Simulation summary

* InGaAl2N4 in Cm, (010) surface, 8.1 Å film: GGA-PBE (remark: doubtful: it includes the strain energy of another functional's geometry) surface formation energy 1.60 J m-2
* CuAu-ordered GaP$_{0.5}$As$_{0.5}$ in P-4m2, no. 115, neutral copper at an interstitial site ($\mathrm{Cu_{i}}$), 32 atoms per supercell, pure elements as reference: GGA-PBE (remark: doubtful: it includes the strain energy of another functional's geometry) defect formation energy 2.61 eV
* tetragonal VHf$_2$AlO$_8$ in I-4, no. 82, neutral hafnium vacancy ($\mathrm{Vac_{Hf}}$) (site 1 of 2), 24 atoms/cell: GGA-PBE total magnetic moment per cell 4 μB, maximum atom-resolved spin moment 0.592 μB
* rock-salt MgSe in Fm-3m, (001) surface, 13.6 Å film: HSE06@PBE calculated VBM–CBM gap 2.71 eV [experiment: bulk MgSe (zincblende, F-43m): band gap = 4.0 eV]
* NbW in Cmmm, (010) surface, 9.0 Å film: r2SCAN+SOC surface formation energy 2.81 J m-2
* Mo2CoS4 in C2/m: BLYP density of electronic states g(E) within roughly 0.2 eV on either side of the Fermi level 0.484 states/eV per atom
* hcp Zn in P63/mmc: MS2 density of electronic states g(E) within roughly 0.4 eV on either side of the Fermi level 0.203 states/eV per atom
* tetragonal ordered In$_{0.5}$Al$_{0.5}$Sb in P-4m2, no. 115, neutral indium-on-antimony antisite defect ($\mathrm{In_{Sb}}$), 32 atoms per supercell, pure elements as reference: MACE-MPA-0 (machine-learned potential) defect formation energy 1.14 eV
* rock-salt NaCl in Fm-3m, (110) surface, 9.9 Å film: GGA-PBEsol calculated VBM–CBM gap 4.31 eV [experiment: bulk NaCl (Fm-3m): band gap = 9.0 eV]
* InGaN2 in P3m1, neutral Ga vacancy (site 3 of 3), 36-atom cell: HSE06 hybrid DFT calculated width of the largest electronic gap close to E$_F$ 0.347 eV, calculated HOMO-LUMO gap 0.347 eV, total magnetic moment per cell 3 μB, maximum atom-resolved spin moment 0.531 μB [experiment: In0.5Ga0.5N (alloy, wurtzite, P63mc): band gap = 1.75 eV (film, 295 K, optical absorption)]
* cubic Ag$_8$SO$_3$ in F-43m, no. 216: r2SCAN0+D4 calculated VBM–CBM gap 2.49 eV
* trigonal Se in P3$_2$21, no. 154: PBE+D3(BJ) lattice parameter a 4.127 Å, cell parameter along the c axis 5.119 Å [experiment: a = 4.36 Å (γ, hexagonal)]
* trigonal Mo$_2$W$_2$S$_5$Se$_3$ in P3m1, no. 156, neutral tungsten vacancy ($\mathrm{V_{W}}$) (next to 6 S), 48 atoms/cell: r2SCAN+rVV10 mean radial shift ⟨Δr⟩ of the defect's first neighbours (negative if inward) 0.031 Å, largest displacement magnitude among host-lattice atoms 0.095 Å
* rhombohedral NbTiH$_4$ in R-3m, no. 166, zirconium atom occupying a titanium lattice site ($\mathrm{Zr_{Ti}}$), sublattice concentration 1/4: PW91 density of electronic states g(E) within roughly 0.4 eV on either side of the Fermi level 0.390 states/eV per atom
* trigonal Pb$_2$SnSeTe$_2$ in P-3m1, no. 164, (10-10)-oriented surface, 15.4 Å thick film: DFT-LDA (remark: doubtful: it includes the strain energy of another functional's geometry) surface formation energy 0.50 J m-2
* rhombohedral Zr$_3$C$_2$ in R-3c, no. 167, hafnium atom occupying a zirconium lattice site ($\mathrm{Hf_{Zr}}$), doped with 16.7% hafnium: GGA-PBEsol lattice parameter a 5.687 Å, cell parameter along the c axis 16.02 Å, doped-site bond distance d$_{avg}$, averaged over the 4 nearest neighbours 2.288 Å, atomic volume change ΔΩ/Ω$_0$ -0.765 %